Simulation summary

With DFT-PBEsol, we obtain for cubic BaTiO3 (at 3 GPa) a volume of 12.4 Å³ per atom. In the lab, BaTiO3 (Pm-3m) at ambient pressure shows a volume of 12.89 Å³/atom (diffraction).
Calculations on Nb1 P1 in I41md, no. 109 (-3% biaxial strain in the (100) plane) with DFT-PBE (remark: without LO-TO splitting) yield a top zone-centre optical mode of 400 cm⁻¹. Measurements on unstrained Nb1 P1 (I41md) find a highest zone-centre phonon of 391 cm⁻¹ (single crystal, Raman at room temperature).